| compound | space group | system | measured | theory | remark | result |
|---|---|---|---|---|---|---|
| hexagonal ordered Sr0.5Ca0.5P | P-62m | - | - | r2SCAN meta-GGA | - | net magnetic moment μ 0.00 Bohr magnetons per atom |
| phenacite-type germanium nitride | - | - | - | derived from AFQMC on cohesion (with the RPA's size correction) | - | correlation part of the cohesive energy 2.31 eV atom⁻¹ |
| spinel zinc thioaluminate | - | - | volume 17.88 Å³/atom (diffraction) | r2SCAN meta-GGA | - | atomic volume 17.9 Å^3/atom |
| orthorhombic Sc3WO7 | C2221 | - | - | r2SCAN+U | - | atomic volume 11.4 Å^3/atom |
| Co2GaAl | Fm-3m | (211) surface | - | r2SCAN meta-GGA | - | electron work function 4.39 eV |
| tetragonal LaPd2Ga2 | P4/nmm | - | - | r2SCAN meta-GGA | - | crystal density 8.32 g/cm^3; decomposition energy (negative if stable) -12 meV per atom; atomization energy per atom 4.43 eV atom⁻¹; Fermi-level density of states 0.65 per eV per atom |
| cubic Ti3Pt | Pm-3n | - | - | r2SCAN meta-GGA | the magnetic order is undecided | net magnetic moment μ 0.12 Bohr magnetons per atom |
| tetragonal In2GeS | I-42d | - | - | r2SCAN+rVV10 | - | crystal density 5.07 g/cm^3; decomposition energy (negative if stable) 33 meV per atom; atomization energy per atom 3.43 eV atom⁻¹ |
| orthorhombic holmium orthoferrite | - | - | ordered moment 7.5 μB (for Ho, 1.25 K, neutron powder diffraction), saturation magnetisation 0.00917 T (orthoferrite, weak net moment of canted antiferromagnet) | r2SCAN+U | 4f moments left out | max. atomic moment 3.93 Bohr magnetons; saturation magnetic polarisation J_s 0.00 T; energy of the lowest non-ferromagnetic order relative to the ferromagnetic state -205 meV per magnetic atom |
| orthorhombic K2Cu(CO3)2 | Fdd2 | - | density 2.79 g/cm³ (single crystal) | r2SCAN+U | - | crystal density 2.82 g/cm^3; decomposition energy (negative if stable) -35 meV per atom |
| hexagonal InZr3N2 | P63/mmc | - | - | the RPA on the bulk modulus (on r2SCAN's orbitals) | - | RPA bulk modulus 177 GPa |
| tetragonal Ti3Mn2Ag | P4/mmm | - | - | r2SCAN meta-GGA | - | atomic volume 14.5 Å^3/atom |
| rhombohedral Ba2CaB6O12 | R-3 | - | - | HSE06 hybrid DFT | - | computed E_g^dir 7.17 eV |
| cubic RhZn | Pm-3m | - | - | r2SCAN meta-GGA | - | reaction energy for release of solid zinc 0.87 eV per Zn atom; weight loss as zinc in the first decomposition step 38.9 % |
| orthorhombic CsLuCdTe3 | Cmcm | - | - | derived from DFT (r2SCAN) | - | r2SCAN mean-field band gap underlying one-shot GW 1.92 eV |
| cubic Li2InBi | Fm-3m | - | - | r2SCAN+rVV10 | - | crystal density 6.46 g/cm^3; decomposition energy (negative if stable) 33 meV per atom; atomization energy per atom 2.50 eV atom⁻¹; Fermi-level density of states 0.05 per eV per atom |